- Cr1 Cu1 S2 (space group R3m), (11-20) face, 6.9 Å film: LDA maximum spin magnetic moment on a single atom 3.333 Bohr magnetons
- Si4 Ta1 W1 (space group C2/m): PW91 (remark: doubtful: it includes the strain energy of another functional's geometry) ΔH_f -0.33 eV atom⁻¹
- SiC2 (space group P-3m1), (11-20) surface, 8.7 Å film: PBE theoretical band gap 0.00 eV
- Ba1 Nb3 O9 Sr2 (space group P-3m1): PBEsol crystal density 6.176 g cm⁻³, mean nearest-neighbor separation 2.180 Å, cell length a 5.714 Å, c 6.991 Å, mean bond length at the Sr site for 12-fold coordination 2.849 Å, mean bond length at the Ba site for 12-fold coordination 2.870 Å
- Cl1 Cs4 P1 (space group Pmc21), Cl_P^× defect, 24-atom cell, from the pure elements: PBE energy of formation -2.37 eV
- ordered BaGe0.5Si0.5 (space group Amm2): AM05 (remark: doubtful) Fermi-surface average of v_F 3.153 10⁵ m/s
- 3R-WS2, 2D sheet, 1 layer: r2SCAN ionization potential 5.90 eV [observed: WS2 (R3m): ionisation energy = 5.74 eV (film, 1 layer)]
- MgCd3Te4 (space group R3m), (11-20) surface, 4.6 Å film: PBEsol γ_surf 0.25 J m-2
- YSc2N3 (space group C2/m): PBE theoretical energy of the lowest unoccupied state relative to the highest occupied state 0.048 eV
- Ag1 P1 S3 (space group C2/m), (110) face, 22.6 Å film: PBE+D3 (remark: doubtful: it includes the strain energy of another functional's geometry) γ_surf 0.18 J m-2
- Cd1 N2 Rb1 Y1 (space group P222): PBEsol average electron effective mass 0.29 mₑ
- In1 Rb1 S2 (space group I-42d): HSE06@PBE theoretical band gap 2.85 eV
- Ge3 Si2 Sn1 (space group P3m1), (11-20) face, 4.1 Å film, hydrogen-capped: LDA (remark: doubtful: it includes the strain energy of another functional's geometry) surface energy referenced to the bulk and molecular H2 0.070 J m-2
- Au3 In1 (space group I4/mmm), (100) face, 4.1 Å film: PBEsol E_vac − E_F 4.63 eV
- O6 Sn1 Ti2 (space group C222): WC atomic volume 20.9 Å³ per atom
- NiAs-type IrSn: SevenNet-0 (machine-learned potential) atomic volume 20.1 Å³ per atom [observed: volume = 19.05 Å³/atom (diffraction)]
- In2Ga2SbP3 (space group Cmm2): PET-OMat-S (machine-learned potential) G_Hill 31.98 GPa, E_Hill 80.84 GPa, highest Gamma-point phonon wavenumber of the calculated cell 306.8 cm-1, energy relative to the composition-weighted average of In4SbP3 and Ga4SbP3 in their P-43m forms 18.27 meV/atom, ν_H 0.264, Vickers hardness (empirical model) 4.829 GPa
- P1 Ru2 (space group Fm-3m), (111) face, 9.5 Å film: r2SCAN mean nearest-neighbor separation 2.369 Å, geometric slab thickness excluding atomic radii 7.770 Å, smallest interatomic separation 2.366 Å
- Rh (space group Fm-3m), (311) face, 9.1 Å film: PBE E_vac − E_F 4.83 eV [observed: Rh (fcc, Fm-3m): work function = 4.75 eV (polycrystal)]
- Co3NiSi4 (space group P21): PBE ΔH_f -0.54 eV atom⁻¹
- TiSi (space group Fm-3m): PBEsol cell length a 5.037 Å, crystal density 3.949 g cm⁻³, mean nearest-neighbor separation 2.518 Å, smallest interatomic separation 2.518 Å [observed: TiSi (orthorhombic, Pnma): density = 4.24 g/cm³]
- Au, film, in (311) orientation,, about 9 Å thick: rev-vdW-DF2 theoretical band gap 0.00 eV
- orthorhombic BaCl2, (001) face, 4.7 Å film: rev-vdW-DF2 E_vac − E_CBM 2.36 eV
- Si4C2SnGe (space group I-4): r2SCAN+D3(BJ) bulk modulus K 126 GPa
- K4ZnP2 (space group R-3m), under +1% of biaxial strain in the (0001) plane: WC theoretical largest E_g near the Fermi energy 0.968 eV, theoretical energy of the lowest unoccupied state relative to the highest occupied state 0.968 eV
- AlB2N3 (space group I-4m2), (100) surface, 8.1 Å film: PBEsol γ_surf 2.23 J m-2
- 1T-TiSe2 (space group P-3m1), under -3.6% of biaxial strain in the (0001) plane: PBE+D3(BJ) near-Fermi-level density of states (DOS, window half-width ≈ 0.4 eV) 0.354 states/eV per atom
- ordered Cd0.5Zn0.5O, film, in (11-20) orientation,, about 8 Å thick (on the ordered crystal's own axes), with Sn for the outermost Cd: PBE ionization potential 5.36 eV
- BiSbSe3 (space group R3m): PET-MAD-S 1.6+D3(BJ) (machine-learned potential) elastic modulus C44 21.82 GPa, ν_H 0.260
- pyrite-type PdSe2: LDA near-Fermi-level density of states (DOS, window half-width ≈ 0.4 eV) 0.577 states/eV per atom
- Ge2 Si1 Sn3 (space group P3m1), (11-20) face, 4.3 Å film, hydrogen-capped: PBEsol surface energy referenced to the bulk and molecular H2 0.266 J m-2
- WMoSSe3 (space group P3m1): PBE+D3(BJ) cell length a 3.243 Å, c 12.57 Å